[GGA-PBEsol] trigonal InCuAu4 in #156: wavenumber of the lowest-lying optical phonon at the Brillouin zone centre (negative if imaginary) = 31.72 cm⁻¹
[GGA-PBEsol] TaAgPtNi in I-4m2: electrical resistivity at 300 K = 58.4 μΩ-cm
[EAM (force field)] cubic NiAg in #221: elastic constant C11 = 127.6 GPa, elastic constant C12 = 134.5 GPa, elastic constant C44 = 74.69 GPa
[TPSS] tetragonal Al3AsSb2 in #119, -1.2% (001) biaxial strain: ΔE vs. the undeformed cell = 2.274 meV/atom, mean in-plane stress (negative in compression) = -1.097 GPa
[MACE-MPA-0 (machine-learned potential)] LiCaCoH6 in F-43m, +2% biaxial strain in the (110) plane, other dimensions held: ΔE vs. the undeformed cell = 2.529 meV/atom, mean in-plane stress (negative in compression) = 2.208 GPa
[GGA-PBEsol] zinc-blende GaN in F-43m, -1.2% biaxial strain in the (110) plane: ΔE vs. the undeformed cell = 4.316 meV/atom, mean in-plane stress (negative in compression) = -4.998 GPa
[HSE06+BSE] tetragonal H8N2IBr in #99: n(589 nm) with excitonic effects = 1.932
[r²SCAN] trigonal NbTaSi3C5 in #156, at a pressure of 4.5 GPa: ab-plane electron-phonon resistivity at 300 K = 124.2 μΩ-cm, ρc (phonon-limited, 300 K) = 620.6 μΩ-cm, EPC constant λ = 1.458, electron MFP at 300 K = 1.803 nm
[GGA-PBEsol] orthorhombic Al4Ni2IrRh in #25: electrical resistivity at 300 K = 11.3 μΩ-cm
[r²SCAN+D3(BJ)] monoclinic LuYLaF3Br6 in #8: mass density = 4.437 g/cm^3, ⟨dNN⟩ = 2.464 Å, length of lattice vector a = 6.068 Å, unit-cell edge length b = 12.72 Å, unit-cell parameter c = 9.487 Å, lattice angle β of the conventional cell = 106.3 °
[HSE] rhombohedral Hg3Na2KSbP in #160: electronic DOS in a window of about ±0.2 eV centered on the Fermi energy = 0.358 states/eV per atom
[SCAN] AgAuCdGeTe4 in I-4 (remark: doubtful: it includes the strain energy of another functional's geometry): formation enthalpy = -0.16 eV per atom
[MACE-MPA-0 (machine-learned potential)] rhombohedral Au3Ba2 in #166: wavenumber of the lowest-lying optical phonon at the Brillouin zone centre (negative if imaginary) = 43.80 cm⁻¹
[SCAN+rVV10] ThSi2-type YSi2 in I41/amd: volume per atom = 18.9 A^3/atom [lab value: YSi2 (P6/mmm): volume = 17.53 Å³/atom (diffraction)]
[GGA-PBEsol] orthorhombic SnGaZn2Ba in #42: electronic DOS in a window of about ±0.4 eV centered on the Fermi energy = 0.336 states/eV per atom, frequency of the highest optical mode at Γ in the computed cell = 188.4 cm⁻¹
[DFT-LDA] hexagonal NbWS4 in #187: electronic DOS in a window of about ±0.2 eV centered on the Fermi energy = 0.449 states/eV per atom
[GGA-PBEsol] tetragonal AlBAs2 in #115, -3% biaxial (100) strain at constant perpendicular cell length: ΔE vs. the undeformed cell = 26.81 meV/atom, mean in-plane stress (negative in compression) = -8.387 GPa
[GGA-PBEsol] LaTlSe2 in R-3m, on the lattice of SmTlSe2: wavenumber of the lowest-lying optical phonon at the Brillouin zone centre (negative if imaginary) = 54.20 cm⁻¹
[LAK] trigonal AlGa3N3P in #156 (remark: doubtful: it includes the strain energy of another functional's geometry): formation enthalpy = -0.55 eV per atom
[DFT-LDA] tetragonal GaZn2Mo in #123: formation enthalpy = -0.06 eV per atom
[rVV10] Ti2Pt2S3Se5 in Pm, +0.75% uniaxial strain along [001] (remark: without LO-TO splitting): highest optical phonon frequency at Γ = 312 cm⁻¹
[PBEsol+U] ErSi2 in P6/mmm (remark: not the ground state; doubtful: the run may have ended in a false, metastable or unconverged electronic or spin state): wavenumber of the lowest-lying optical phonon at the Brillouin zone centre (negative if imaginary) = 85.10 cm⁻¹
[r²SCAN] Sc6Sn2C in Fm-3m, on the lattice of Sc6Sn2O: EPC constant λ = 0.395, electron MFP at 300 K = 3.198 nm
[GGA-PBEsol] hexagonal CuTi4C2Sb in #187: calculated energy band gap = 0.00 eV